When SrPt2 (Fd-3m) is calculated with r²SCAN, the bulk modulus is 131 GPa. When tetragonal Ta5Ba2O9 (No. 123) is calculated with GGA-PBEsol, the logarithmic mean energy of the phonons that couple is 30.2 meV and the product of λ and the phonons' mean square energy is 313 meV². We ran r²SCAN on trigonal GaGeO3 (No. 162) and found that its volume is 12 Å³/atom. We ran r²SCAN on NaSrVO4 (Cmcm) and found that its shear modulus is 24 GPa and its Young's modulus is 63 GPa. Measurements on Al2MgO4 (Fd-3m) find a volume of 9.42 Å³/atom (diffraction). We ran HSE on Al2MgO4 spinel and found that its volume is 9 Å³/atom. When monoclinic TaLaCa2O6 (No. 7) is calculated with HSE, the calculated band gap is 5.8 eV. When the monoclinic Ni5Fe (310) surface (No. 12) is calculated with r²SCAN, the work function is 4.9 eV. We ran r²SCAN on tetragonal Cu8Mn (No. 139) and found that its largest atomic moment is 3.91 μB, its magnetisation is 0.00 T, its size of the spin polarisation at Fermi level is 0.00 % and its lead of parallel spins over the best other order is -33 meV per magnetic atom. When Ca2NiIrO6 (P21/c) is calculated with r²SCAN, the largest atomic moment is 1.56 μB, the magnetisation is 0.00 T and the lead of parallel spins over the best other order is -60 meV per magnetic atom. When the (110) surface of MgRhSb (F-43m) is calculated with GGA-PBEsol, the surface energy is 1.1 J/m2. We ran r²SCAN on the orthorhombic Co5Mn (001) surface (No. 65) and found that its surface energy is 2.4 J/m2. We ran HSE on rhombohedral Fe3O8 (No. 166) and found that its calculated band gap is 0.1 eV. Experiment gives AlP (F-43m) a formation enthalpy of -0.865 eV/atom (zinc blende, 298 K) and a cohesive energy of 4.26 eV per atom (bulk 3D crystal). When zinc-blende AlP is calculated with the RPA on formation and cohesion (on r²SCAN's orbitals), the formation energy by the RPA is -0.82 eV per atom and the cohesive energy by the RPA is 4.10 eV per atom. We ran r²SCAN on SrAlSi5O2N7 (P1) and found that its density is 3.27 g/cm³, its energy above competing phases is 21 meV/atom and its cohesive energy is 5.99 eV/atom. When cubic Rh3Mn (No. 221) is calculated with r²SCAN, the bulk modulus is 220 GPa. We ran r²SCAN on tetragonal Fe5K2Se5 (No. 87) and found that its shear modulus is 17 GPa and its Young's modulus is 42 GPa.